Computed values

With r2SCANh, we obtain for Mg<sub>3</sub>SeS<sub>2</sub> (Cc) a mean atomic volume of 23.7 Å³ per atom.

With r2SCAN+rVV10, we obtain for PbY<sub>3</sub>Bi<sub>4</sub>Te<sub>12</sub> (R3m) a mass per unit volume of 6.83 g/cc, an energy relative to competing phases of 50 meV per atom, a crystal binding energy relative to isolated atoms of 3.59 eV/atom and a density of states at the Fermi energy of 0.37 per eV per atom.

With r2SCAN meta-GGA, we obtain for a neutral vacant O site (Va<sub>O</sub>) in Cu<sub>2</sub>Sc<sub>2</sub>O<sub>5</sub> (Pna2<sub>1</sub>) (O-rich) a formation enthalpy of 3.09 eV.

Calculations on Ru<sub>3</sub>Pt<sub>2</sub> (P6<sub>3</sub>/mmc) with r2SCAN meta-GGA yield a magnetic moment per atom of 0.00 μ_B/atom.

Calculations on the (0001) surface of Mn8Co13Sb8 (R3m) with r2SCAN meta-GGA yield a surface energy σ of 1.39 J m⁻².

With the Wannier-Mott model (on r2SCAN's masses and permittivity), we obtain for Sc<sub>2</sub>S<sub>3</sub> (Fddd) (remark: by the Wannier-Mott model) a calculated exciton binding energy included in the optical gap of 0.06 eV.

With r2SCAN meta-GGA, we obtain for SnNbO<sub>4</sub> (Cm) a mass per unit volume of 5.76 g/cc, an energy relative to competing phases of 103 meV per atom and a crystal binding energy relative to isolated atoms of 5.81 eV/atom.

In experiments on PbTe (Fm-3m), the electronic permittivity is 32.8. Calculations on PbTe (P63/mmc) with r2SCAN meta-GGA yield an ε<sub>elec</sub> from r2SCAN of 12.48.

Calculations on the (101̄0) surface of LuCuZn₂O₄ (lutetium copper zinc oxide) (P3̄m1, #164) with r2SCAN meta-GGA yield a surface energy σ of 1.02 J m⁻².

Calculations on HgCdZn<sub>2</sub>Ti<sub>9</sub>N<sub>8</sub> (P2/m) with r2SCAN meta-GGA yield a Wulff shape elongation of 1.26, a flatness of the equilibrium crystal shape of 3.07, a Wulff area ratio A<sub>hkl</sub>/A<sub>total</sub> for the dominant form of 63 %, a mean specific surface energy of the Wulff polyhedron of 0.89 J m⁻², a 5 nm particle formation energy of -1.397 eV/atom and an equilibrium crystal shape (ECS) sphericity Ψ of 0.67.

Calculations on SrEr<sub>2</sub>Te<sub>4</sub> (R-3m) with r2SCAN+rVV10 yield a mass per unit volume of 6.42 g/cc and an energy relative to competing phases of 71 meV per atom.

With r2SCAN meta-GGA, we obtain for the (201) surface of BeB6C (C2/m) a surface energy σ of 3.02 J m⁻².

Calculations on HgBe<sub>2</sub>Te<sub>3</sub> (Pmn2<sub>1</sub>) with r2SCAN+rVV10 yield an E<sub>f</sub> of -0.33 eV/atom.

With r2SCAN+rVV10, we obtain for Na<sub>8</sub>(O<sub>2</sub>)(OH)<sub>6</sub> (P-1) a modulus of rigidity (G) of 18 GPa and a Young's modulus E of 46 GPa.

Calculations on AgSb<sub>2</sub>Te<sub>3</sub>Cl (P2<sub>1</sub>/m) with HSE06 hybrid DFT yield a calculated E<sub>g</sub>^dir of 0.83 eV.

Calculations on NaTiW<sub>3</sub>Si<sub>8</sub>N<sub>16</sub> (P-6m2) with r2SCAN meta-GGA yield an E<sub>f</sub> of -1.14 eV/atom.